Simulation summary

## Sc2In2AlN5 (R3m)
AM05 results
remark: doubtful: it includes the strain energy of another functional's geometry
formation energy: -0.86 eV atom⁻¹

## cubic CO2 (Fm-3m), P = 6 GPa
HSE06 results
remark: doubtful: it includes the strain energy of another functional's geometry
enthalpy difference with respect to the Cmce structure: 4058 meV atom⁻¹

## tetragonal Na2LiSbTe4 (I-4)
TASK results
theoretical Eg^dir: 0.758 eV

## cubic MnAg2Sn (Fm-3m)
MS2 results
theoretical band-gap energy: 0.00 eV

## Mo3WTe8 (Imm2)
rev-vdW-DF2 results
remark: doubtful
hole effective mass mh* harmonically averaged over directions: 1.525 m0

## NbRh2Zn (I4/mmm), +3.6% shear strain between [001] and [110]
r²SCAN results
DOS within ~0.2 eV of EF: 0.355 states/eV per atom
average electron speed at the Fermi level: 5.825 10⁵ m/s
E_strained − E_unstrained: 6.426 meV atom⁻¹
shearing stress (τ): 3.888 GPa

## monoclinic CdZnTe2 (Pm)
PBEsol results
hole effective mass mh* harmonically averaged over directions: 0.207 m0

## C7H6BrN3O4S2 (P1)
TASK results
theoretical band-gap energy: 4.07 eV

## Li2AlGaTe4 (Pc)
PBEsol results
formation energy: -0.62 eV atom⁻¹

## monoclinic NaBiTi2O6 (C2/c)
PBEsol results
theoretical Eg^dir: 3.231 eV
expt.: Bi0.5Na0.5TiO3 (rhombohedral perovskite, R3c): band gap 3.07 eV (powder, UV-vis absorption)

## hexagonal Hf3Ti3CoSeS (P-6), (0001) plane strained biaxially by -1.6%
r²SCAN results
DOS within ~0.2 eV of EF: 0.598 states/eV per atom
mean biaxial stress (tension positive): -4.106 GPa

## triclinic C3H5NS2 (P-1)
HSE06+D3(BJ) results
theoretical Eg^dir: 3.894 eV

## MoW3Te8 (Imm2), +1% biaxial strain in the (010) plane
rev-vdW-DF2 results
volume: 25.8 Å^3/atom

## monoclinic BaAs2F8 (C2/m)
LDA results
remark: doubtful: it includes the strain energy of another functional's geometry
formation energy: -2.74 eV atom⁻¹

## Sr2Sn2Bi (Cmmm)
AM05 results
DOS within ~0.2 eV of EF: 0.378 states/eV per atom

## rhombohedral HfZn3Ga3 (R-3m), (0001) plane strained biaxially by -0.5%
r²SCAN results
DOS within ~0.2 eV of EF: 0.249 states/eV per atom
E_strained − E_unstrained: 0.628 meV atom⁻¹
mean biaxial stress (tension positive): -1.186 GPa

## tetragonal LuPtSi (I4_1md)
MACE-MPA-0 (machine-learned potential) results
VRH shear modulus G: 28.92 GPa
Young's modulus (Voigt–Reuss–Hill average): 80.18 GPa
c11: 131.7 GPa
c12: 92.93 GPa
c13: 118.0 GPa
c33: 187.0 GPa

## Ba3Ga4Ge2 (C2/m), +0.75% biaxial strain in the (001) plane
MACE-MPA-0 (machine-learned potential) results
volume: 28.6 Å^3/atom

## monoclinic KTlO (C2/m), [010] axis strained by -3.6%, remaining dimensions unchanged
WC results
CBM effective mass: 0.37 m0

## tetragonal CsRb3Pd2H8 (P-4), P = 2 GPa
PBEsol results
CBM effective mass: 1.05 m0

## hexagonal CoAl6Ge2 (P-6)
SCAN results
remark: doubtful: it includes the strain energy of another functional's geometry
formation energy: -0.08 eV atom⁻¹

## MgBi2O6 (P-421m)
r²SCAN results
energy relative to the P42/mnm ordering: 107.5 meV atom⁻¹

## tetragonal Fe2NiPb (P4/mmm)
r²SCAN results
magnetic moment per atom: 1.44 Bohr magnetons per atom

## monoclinic V2FeCo3 (C2)
SOGGA11 results
formation energy: -0.08 eV atom⁻¹

## MnCo3 (P63/mmc), -2% biaxial strain in the (0001) plane
r²SCAN results
magnetic moment per atom: 2.16 Bohr magnetons per atom
expt.: unstrained Co0.75Mn0.25 (alloy, Fm-3m): saturation moment per atom 0.5 μB (magnetisation)

## monoclinic TaNbI6Br2 (C2)
HSE06+D3 results
theoretical Eg^dir: 0.980 eV

## tetragonal Mo2B (I4/mcm)
PBEsol+DMFT results
maximum PM-phase persistent d-shell moment: 0.053 μ_B
largest instantaneous d-electron local moment: 1.735 μ_B
quasiparticle mass enhancement: 1.095

## orthorhombic Al2NbVO8 (Pmma), (001) plane strained biaxially by -1.2%
PBEsol results
remark: doubtful
CBM effective mass: 3.60 m0

## tetragonal BiAsO4 (I4_1/a)
PBEsol results
CBM effective mass: 0.58 m0

## tetragonal CaZn3In (I4mm)
MACE-MPA-0 (machine-learned potential) results
formation energy: -0.22 eV atom⁻¹

## trigonal Zr2SnSSe5 (P3m1)
r2SCAN+D3(BJ) results
remark: doubtful
volume: 25.3 Å^3/atom

## monoclinic C2H6Cd (P2_1/c)
r2SCAN+D3(BJ) results
remark: doubtful
hole effective mass mh* harmonically averaged over directions: 1.377 m0